Calculated properties

| formula | space group | system | theory | remark | result | lab value |
|---|---|---|---|---|---|---|
| tetragonal Hf$_{2}$Ni$_{2}$Au | P4/mbm, #127 | under biaxial strain of -3% in the (100) plane | r2SCAN meta-GGA | - | lattice constant c 3.169 Å; D$_{calc}$ 14.55 g/cm^3; average nearest-neighbor distance 2.536 Å; shortest Au–X distance (X in the first shell) 2.676 Å; maximum distance from Au to its first-shell neighbors 3.169 Å; strain perpendicular to the (100) plane 2.836 % | - |
| γ-molybdenum monocarbide | - | -2% axial strain in the [1$\bar{1}$00] direction | r2SCAN meta-GGA | - | lattice constant c 2.826 Å; D$_{calc}$ 8.772 g/cm^3; average nearest-neighbor distance 2.176 Å; shortest C–X distance (X in the first shell) 2.176 Å; maximum distance from C to its first-shell neighbors 2.192 Å; mean lateral strain ε$_{lat}$ 0.436 % | unstrained MoC (γ, hexagonal, P-6m2): a = 2.898, c = 2.809 Å (possibly oxygen-stabilised), density = 8.7 g/cm³ |
| trigonal HgTe (mercuric telluride) | P$\bar{3}$m1, #164 | - | rev-vdW-DF2 | doubtful | lattice constant c 7.305 Å | - |
| tetragonal Ni$_{2}$AuIn | P4/mmm, #123 | under biaxial strain of -0.75% in the (100) plane | r2SCAN meta-GGA | - | lattice constant c 3.558 Å; D$_{calc}$ 12.46 g/cm^3; average nearest-neighbor distance 2.669 Å; shortest In–X distance (X in the first shell) 2.669 Å; maximum distance from In to its first-shell neighbors 2.836 Å; strain perpendicular to the (100) plane 0.805 % | - |
| rhombohedral Na$_{2}$AgTlF$_{6}$ | R3, #146 | under biaxial strain of -3% in the (11$\bar{2}$0) plane | HSE06 hybrid DFT | - | lattice constant c 15.11 Å; D$_{calc}$ 5.219 g/cm^3; average nearest-neighbor distance 2.202 Å; shortest Na–X distance (X in the first shell) 2.232 Å; maximum distance from Na to its first-shell neighbors 2.425 Å; strain perpendicular to the (11$\bar{2}$0) plane 3.053 % | - |
| tetragonal MgY$_{2}$ | I4/mmm, #139 | under biaxial strain of +2.25% in the (100) plane | r2SCAN meta-GGA | - | lattice constant c 12.90 Å; D$_{calc}$ 3.675 g/cm^3; average nearest-neighbor distance 3.311 Å; shortest Y–X distance (X in the first shell) 3.311 Å; maximum distance from Y to its first-shell neighbors 3.936 Å; strain perpendicular to the (100) plane -1.952 % | - |
| orthorhombic NaH$_{6}$PO$_{6}$ | P2$_{1}$2$_{1}$2$_{1}$, #19 | under 7.5 GPa | r2SCAN meta-GGA | doubtful: two programs disagree under PBEsol | lattice constant c 11.18 Å | NaH6PO6 (P212121): a = 6.606, b = 7.275, c = 11.384 Å (diffraction, on the paper's own axes) |
| tetragonal O (oxygen) | P4$_{2}$/mnm, #136 | under 3 GPa | HSE06+D3 | - | lattice constant c 3.258 Å; D$_{calc}$ 1.865 g/cm^3 | O2 (solid, Pm-3n) at ambient pressure: density = 1.359 g/cm³ (54.36 K, solid at melting point) |
| hexagonal W$_{3}$VSe$_{8}$ | P$\bar{6}$m2, #187 | under biaxial strain of +1.6% in the (10$\bar{1}$0) plane | rev-vdW-DF2 | - | lattice constant c 26.46 Å; D$_{calc}$ 8.072 g/cm^3; average nearest-neighbor distance 2.529 Å; shortest V–X distance (X in the first shell) 2.489 Å; maximum distance from V to its first-shell neighbors 2.501 Å; strain perpendicular to the (10$\bar{1}$0) plane -0.497 % | - |
| rhombohedral TaTiAl$_{10}$ | R$\bar{3}$, #148 | under biaxial strain of -1.5% in the (11$\bar{2}$0) plane | r2SCAN meta-GGA | - | lattice constant c 26.20 Å; D$_{calc}$ 4.423 g/cm^3; average nearest-neighbor distance 2.710 Å; shortest Ta–X distance (X in the first shell) 2.731 Å; maximum distance from Ta to its first-shell neighbors 2.895 Å; strain perpendicular to the (11$\bar{2}$0) plane 1.016 % | - |
| rhombohedral TaS$_{2}$ (tantalum(IV) sulfide) | R$\bar{3}$m, #166 | -1% axial strain in the [11$\bar{2}$0] direction | r²SCAN+D3(BJ) | - | lattice constant c 18.14 Å; D$_{calc}$ 6.920 g/cm^3; average nearest-neighbor distance 2.461 Å; shortest S–X distance (X in the first shell) 2.461 Å; maximum distance from S to its first-shell neighbors 2.466 Å; mean lateral strain ε$_{lat}$ 0.198 % | unstrained TaS2 (hexagonal, P63/mmc): density = 6.86 g/cm³ |
| tetragonal La$_{2}$Au$_{3}$Al$_{4}$Ge | P$\bar{4}$m2, #115 | -2% axial strain in the [100] direction | r2SCAN meta-GGA | - | lattice constant c 10.48 Å; D$_{calc}$ 8.484 g/cm^3; average nearest-neighbor distance 2.710 Å; shortest Au–X distance (X in the first shell) 2.503 Å; maximum distance from Au to its first-shell neighbors 2.616 Å; mean lateral strain ε$_{lat}$ 0.654 % | - |
| tetragonal HfPd$_{2}$In | P4/mmm, #123 | +0.75% axial strain in the [100] direction | r2SCAN meta-GGA | - | lattice constant c 6.378 Å; D$_{calc}$ 11.59 g/cm^3; average nearest-neighbor distance 2.833 Å; shortest In–X distance (X in the first shell) 2.946 Å; maximum distance from In to its first-shell neighbors 3.392 Å; mean lateral strain ε$_{lat}$ -0.303 % | - |
| rhombohedral Zr$_{2}$GaB | R$\bar{3}$m, #166 | under biaxial strain of -1% in the (11$\bar{2}$0) plane | r2SCAN meta-GGA | - | lattice constant c 20.16 Å; D$_{calc}$ 6.246 g/cm^3; average nearest-neighbor distance 2.500 Å; shortest Zr–X distance (X in the first shell) 2.385 Å; maximum distance from Zr to its first-shell neighbors 2.409 Å; strain perpendicular to the (11$\bar{2}$0) plane 0.685 % | - |
| chalcopyrite CuGaS2 | I-42d | -0.75% uniaxial strain along [100] | HSE06 hybrid DFT | - | lattice constant c 10.55 Å; D$_{calc}$ 4.343 g/cm^3; average nearest-neighbor distance 2.297 Å; shortest Cu–X distance (X in the first shell) 2.322 Å; maximum distance from Cu to its first-shell neighbors 2.322 Å; mean lateral strain ε$_{lat}$ 0.296 % | unstrained CuGaS2 (chalcopyrite, I-42d): a = 5.36, c = 10.49 Å (298 K), density = 4.35 g/cm³ |
| rutile WO2 | P42/mnm | -1% biaxial strain in the (100) plane | r2SCAN meta-GGA | - | lattice constant c 2.659 Å; D$_{calc}$ 10.86 g/cm^3; average nearest-neighbor distance 1.967 Å; shortest W–X distance (X in the first shell) 1.967 Å; maximum distance from W to its first-shell neighbors 2.047 Å; strain perpendicular to the (100) plane 1.105 % | unstrained WO2 (δ, P21/c): density = 10.82 g/cm³ (theoretical (X-ray) density) |